## B6N5P (P-6m2)
PBE+D3(BJ) results
directionally averaged hole effective mass (harmonic mean): 0.103 m_0

## Sr3P4 (Fdd2)
DFT-PBEsol results
maximum first-shell bond length around phosphorus: 2.306 Å

## ordered Sn0.5Ge0.5Bi2Se4, atomically thin sheet
r2SCAN+rVV10 results
remark: doubtful
electron affinity (EA): 5.72 eV

## Pb6SSe5 (C2/m), at p = 1 GPa
DFT-PBEsol results
calculated smallest valence-to-conduction band gap at the same k-point: 0.293 eV

## SiO2 (silicon(IV) oxide) (Ima2)
DFT-PBEsol results
cell volume per atom: 18.2 Å^3/atom
observed: SiO2 (P3221): volume = 12.55 Å³/atom (diffraction)

## BaHfH6 (C2/m)
DFT-r2SCAN results
remark: doubtful: it includes the strain energy of another functional's geometry
formation enthalpy: -0.29 eV/atom

## MoP (molybdenum monophosphide) (I4_1md)
PET-OMat-S (machine-learned potential) results
elastic stiffness coefficient c44: 102.0 GPa
Poisson's ratio (Hill): 0.273
polycrystalline longitudinal sound velocity: 7.052 km s⁻¹
speed of sound (shear waves, polycrystal): 3.942 km s⁻¹
elastic Debye temperature θ_D: 535.3 K
observed: MoP (hexagonal WC-type, P-6m2): Debye temperature = 573 K (single crystal, calorimetric, specific heat)

## cubic diamond (carbon)
rev-vdW-DF2 results
bulk modulus B_0: 429 GPa
observed: bulk modulus = 442 GPa (diamond, isothermal)

## PdPtSi2 (Pmc2_1)
DFT-PBE results
formation enthalpy: -0.60 eV/atom

## corundum-type gallium sesquioxide, (0001) biaxial strain, ε = +1.2%
DFT-r2SCAN results
cell volume per atom: 9.8 Å^3/atom
observed: unstrained Ga2O3 (C2/m): volume = 10.44 Å³/atom (273 K, diffraction)

## ordered PbZr0.5Hf0.5O3 (P4mm), at p = 7.5 GPa
SevenNet-l3i5 (machine-learned potential) results
cell volume per atom: 14.1 Å^3/atom

## TiO2 (titanium(IV) oxide) (P3_121)
PBE0 results
calculated energy band gap: 5.83 eV
observed: TiO2 (phase not stated): band gap = 3.2 eV (pure)